First-principles data

[Stillinger-Weber (force field)] monoclinic Hg4 S1 Se4 Te1 Zn2 (Cm), superlattice with a 2 + 2 repeat: volume = 26.6 Å³/atom
[PBEsol] cubic Cs1 K1 N4 V2 (F-43m) (remark: doubtful: two programs disagree under PBEsol): formation energy = -0.78 eV/atom
[LDA] tetragonal Fe4 Mn2 Si1 Sn1 (P4/mmm), superlattice with a 1 + 1 repeat: density of states within about 0.4 eV of the Fermi level = 0.982 states/eV per atom, largest spin moment on one atom = 2.677 μB
[LDA] NaCl-type zinc telluride: volume = 21.8 Å³/atom [lab value: ZnTe (F-43m): volume 28.22 Å³/atom (diffraction)]
[r²SCAN] tetragonal Ag4 Ge3 Sr2 Zn1 (P-4m2): formation energy = -0.28 eV/atom
[r²SCAN] wurtzite cadmium telluride (P63mc): bulk modulus = 40 GPa [lab value: CdTe (zincblende, F-43m): bulk modulus 42 GPa]
[PBEsol+DMFT] tetragonal molybdenum monoboride: largest lasting moment of a d shell in the paramagnet = 0.000 μB, largest instantaneous moment of a d shell = 1.716 μB, mass enhancement of the quasiparticles = 1.081
[SevenNet-l3i5 (machine-learned potential)] ScHf2P (Cmcm): shear modulus (Hill average) = 36.58 GPa, Young's modulus (Hill average) = 99.00 GPa, highest zone-centre vibration of the computed cell = 307.9 cm⁻¹, Poisson's ratio (Hill average) = 0.353, longitudinal speed of sound in a polycrystal = 4.199 km/s, transverse speed of sound in a polycrystal = 2.000 km/s
[PBEsol] monoclinic La2Se3 (lanthanum sesquiselenide) (P21/m): median energy of the optical transitions = 4.479 eV
[SevenNet-0 (machine-learned potential)] orthorhombic LuGe (lutetium monogermanide) (Cmcm): volume = 21.5 Å³/atom
[r²SCAN] K2BrCl (P4/nmm), 2 + 2 superlattice: static dielectric constant = 5.0
[AM05] trigonal Br3 Cs2 I3 Mo1 (P3m1), superlattice with a 1 + 1 repeat: density of states within about 0.4 eV of the Fermi level = 0.434 states/eV per atom, spin polarisation near the Fermi level = 94.30 %, largest spin moment on one atom = 1.753 μB
[WC] tetragonal Ag1 Au1 Cu1 S2 (P4/mmm), superlattice with a 1 + 1 repeat: density of states within about 0.4 eV of the Fermi level = 0.214 states/eV per atom
[r²SCAN] orthorhombic Ge2 La1 Pd1 (Cmcm): density = 7.673 g/cm³, mean distance to the nearest neighbour = 2.697 Å, lattice constant a = 4.407 Å, lattice constant b = 17.43 Å, lattice constant c = 4.401 Å, mean distance from Pd to its 5 nearest neighbours = 2.519 Å
[PET-OMat-S (machine-learned potential)] tetragonal Au2 Ta5 V1 (P-4m2): formation energy = -0.04 eV/atom
[PBEsol] triclinic Cd3 Hg3 S4 Se2 (P1), superlattice with a 1 + 1 repeat (remark: doubtful: two programs disagree under PBEsol): extinction coefficient at 589 nm = 0.633
[PBEsol] tetragonal Al1 Ta2 W1 (P4/mmm): bulk modulus = 207 GPa
[vdW-DF-C09] tetragonal Cd2 Nb1 Zn1 (P4/mmm) (remark: doubtful: it includes the strain energy of another functional's geometry): formation energy = -0.02 eV/atom
[HSE06] TmCd3 (Pm-3m): magnetic moment = 0.28 μB/atom
[r²SCAN] tetragonal Al1 In1 Pt1 (P4/mmm), superlattice with a 2 + 2 repeat: bulk modulus = 123 GPa
[PBEsol] cubic Al1 Ga1 Rh2 (Fm-3m), superlattice with a 1 + 1 repeat: formation energy = -0.90 eV/atom
[SOGGA] cubic Al1 Co1 Nb1 Ru1 (F-43m): volume = 13.6 Å³/atom
[PBEsol] hexagonal Au2 Ti1 (P6/mmm): calculated band gap = 0.00 eV
[PBEsol] tetragonal Ag1 Au1 Ga2 S4 (I-4), superlattice with a 1 + 1 repeat: hole mass (harmonic mean over directions) = 0.166 m_e